HSE06 gives ZnAlSbTe (No. 31) a theoretical min. direct gap of 2.11 eV, a mass density of 4.86 g/cm3 and a decomposition energy ΔEd (compound minus competing phases) of 11 meV per atom. HSE06 predicts that Ba3SrO4 (No. 221) has a theoretical min. direct gap of 3.45 eV, a theoretical fundamental gap including spin–orbit effects of 3.34 eV, a mass density of 5.78 g/cm3 and a decomposition energy ΔEd (compound minus competing phases) of 34 meV per atom. HSEsol predicts that Ca5Se4S (No. 119) has a theoretical min. direct gap of 3.52 eV, a theoretical fundamental gap including spin–orbit effects of 3.28 eV, a mass density of 3.11 g/cm3 and a decomposition energy ΔEd (compound minus competing phases) of 300 meV per atom. HSE06+D3 gives CdAlSbTe (R3m) a theoretical min. direct gap of 2.01 eV, a mass density of 5.30 g/cm3 and a decomposition energy ΔEd (compound minus competing phases) of 17 meV per atom. HSE06 gives wurtz-stannite AgCd2GaS4 a theoretical min. direct gap of 2.22 eV, a mass density of 4.65 g/cm3 and a decomposition energy ΔEd (compound minus competing phases) of -2 meV per atom. Experiment gives it a band gap of 2.28 eV (single crystal, 297 K, optical absorption edge) and a density of 4.7557 g/cm³ (orthorhombic, X-ray density). HSE06 predicts that Ti2SnO5 (Pmmn) has a theoretical min. direct gap of 3.35 eV, a mass density of 4.52 g/cm3 and a decomposition energy ΔEd (compound minus competing phases) of 127 meV per atom. HSE06 gives CuBe2GaTe4 (I-4) a theoretical min. direct gap of 1.86 eV. HSE06 gives PdSnF6 (No. 148) a theoretical min. direct gap of 4.25 eV and a theoretical fundamental gap including spin–orbit effects of 4.11 eV. HSE06 predicts that NaSi3BO8 (No. 2) has a theoretical min. direct gap of 7.28 eV. HSE06 gives SbPO4 (No. 11) a theoretical min. direct gap of 5.82 eV. HSE06 predicts that M-type GdTaO4 (No. 15) has a theoretical min. direct gap of 5.90 eV. HSE06 gives Zn4B6O12Se (No. 217) a theoretical min. direct gap of 6.19 eV and a theoretical fundamental gap including spin–orbit effects of 6.13 eV. Experiment gives it a band gap of 4.42 eV (optical). r²SCAN predicts that Mg2GeS4 (No. 82) has a theoretical min. direct gap of 2.95 eV. HSE06 gives Ca2BiF (No. 129) a theoretical min. direct gap of 1.68 eV. HSE06 gives AgPS3 (No. 12) a theoretical min. direct gap of 2.63 eV. HSE06 gives Sc2TeO6 (No. 150) a theoretical min. direct gap of 5.16 eV, a theoretical fundamental gap including spin–orbit effects of 5.05 eV, a mass density of 4.90 g/cm3 and a decomposition energy ΔEd (compound minus competing phases) of -89 meV per atom.